First-principles data

Compound  Space group  System  Functional  Result  experiment
Hg2AsF  P-6m2  -  DFT (PBE)  cell length a 4.591 Å; lattice constant c 5.398 Å; calculated density 8.345 g/cm³; nearest-neighbor distance averaged over all atoms 2.650 Å; minimum first-shell distance around As 2.650 Å; longest As bond length in the first coordination shell 2.699 Å  -
SrTiO3  P4mm  -0.8% biaxial strain in the (001) plane  DFT (PBEsol)  cell length a 3.858 Å; lattice constant c 3.935 Å; calculated density 5.204 g/cm³; nearest-neighbor distance averaged over all atoms 2.055 Å; minimum first-shell distance around Sr 2.683 Å; longest Sr bond length in the first coordination shell 2.829 Å  unstrained SrTiO3 (Pm-3m): density = 5.13 g/cm³ (specific gravity)
calcium gadolinium gold antimonide (Ca2GdAu14Sb)  P3m1  -  PBE+U  cell length a 5.557 Å; lattice constant c 13.87 Å  -
Zn2As2O7  C2/m  +2% biaxial strain in the (010) plane  DFT (r2SCAN)  cell length a 6.784 Å; unit cell dimension b 8.291 Å; lattice constant c 4.903 Å; calculated density 4.880 g/cm³; nearest-neighbor distance averaged over all atoms 1.752 Å; minimum first-shell distance around O 1.687 Å  -
intermetallic CaSm  R-3m  -  DFT (PBE)  cell length a 3.825 Å; lattice constant c 19.21 Å; calculated density 3.897 g/cm³; nearest-neighbor distance averaged over all atoms 3.825 Å  -
tungsten molybdenum vanadium sulfide (W2MoVS8)  Pmm2  +1.5% biaxial strain in the (010) plane  PBE+D3(BJ)  cell length a 3.198 Å; unit cell dimension b 11.86 Å; lattice constant c 5.543 Å; calculated density 6.092 g/cm³; nearest-neighbor distance averaged over all atoms 2.388 Å; minimum first-shell distance around W 2.392 Å  -
β-Si3N4  -  -0.5% uniaxial strain along [0001]  DFT (PBEsol)  cell length a 7.655 Å; lattice constant c 2.904 Å; calculated density 3.161 g/cm³; nearest-neighbor distance averaged over all atoms 1.740 Å; minimum first-shell distance around Si 1.738 Å; longest Si bond length in the first coordination shell 1.746 Å  unstrained Si3N4 (P63/m): a = 7.609, c = 2.908 Å (diffraction); unstrained Si3N4 (β, P63/m): density = 3200 kg/m³, or 3.2 g/cm³
sodium lithium vanadium oxide (NaLiVO2)  Cm  +0.75% uniaxial strain along [010]  DFT (PBE)  cell length a 5.167 Å; unit cell dimension b 2.979 Å; lattice constant c 8.165 Å; calculated density 2.983 g/cm³; nearest-neighbor distance averaged over all atoms 2.076 Å; minimum first-shell distance around Li 1.978 Å  -
barium cadmium arsenide (Ba3Cd2As4)  C2/m  -0.5% biaxial strain in the (100) plane  DFT (PBE)  cell length a 17.28 Å; unit cell dimension b 4.622 Å; lattice constant c 7.366 Å; calculated density 5.696 g/cm³; nearest-neighbor distance averaged over all atoms 2.915 Å; minimum first-shell distance around Ba 3.317 Å  Ba3Cd2As4 (C2/m): a = 17.089, b = 4.608, c = 7.304 Å (single crystal, 296 K, single-crystal X-ray diffraction, on the paper's own axes)
silver vanadium oxide (Ag3VO4)  I-42m  at 4 GPa  DFT (PBE)  cell length a 4.958 Å; lattice constant c 9.752 Å; calculated density 6.077 g/cm³; nearest-neighbor distance averaged over all atoms 1.947 Å; mean bond length between the Ag site and its 4 nearest neighbours 2.299 Å  -
VCuSSe  Pmm2  -0.5% biaxial strain in the (001) plane  DFT (PBEsol)  cell length a 3.837 Å; unit cell dimension b 3.843 Å; lattice constant c 5.288 Å; calculated density 4.803 g/cm³; nearest-neighbor distance averaged over all atoms 2.289 Å; minimum first-shell distance around Se 2.408 Å  -
gallium phosphide (GaP)  P6_3/mmc  at 1.5 GPa  r²SCAN+rVV10  cell length a 3.861 Å; lattice constant c 7.074 Å; calculated density 3.663 g/cm³; nearest-neighbor distance averaged over all atoms 2.229 Å; shortest Ga–X distance (X any atom) 2.229 Å  GaP (zincblende, F-43m) at ambient pressure: density = 4.14 g/cm³ (300 K)
ordered Cd0.5Zn0.5S  R3m  -  DFT (PBEsol)  cell length a 3.941 Å; lattice constant c 19.56 Å; calculated density 4.581 g/cm³; nearest-neighbor distance averaged over all atoms 2.371 Å; minimum first-shell distance around S 2.310 Å; longest S bond length in the first coordination shell 2.513 Å  -
ordered In0.8Ga0.2P0.2As0.8  I4mm  -  DFT (PBE)  cell length a 3.991 Å; lattice constant c 28.26 Å; calculated density 6.341 g/cm³; nearest-neighbor distance averaged over all atoms 2.745 Å  -
Cd6S3Se2Te  P3m1  -0.75% biaxial strain in the (0001) plane  DFT (PBE)  cell length a 4.292 Å; lattice constant c 21.38 Å; calculated density 5.143 g/cm³; nearest-neighbor distance averaged over all atoms 2.609 Å; minimum first-shell distance around Se 2.651 Å; longest Se bond length in the first coordination shell 2.685 Å  -
ordered Ta0.5Nb0.5SSe  -  2D slab  DFT-LDA  cell length a 3.351 Å; unit cell dimension b 5.805 Å; nearest-neighbor distance averaged over all atoms 2.486 Å; distance between the outermost atomic planes 3.403 Å; minimum first-shell distance around Se 2.571 Å; longest Se bond length in the first coordination shell 2.579 Å  -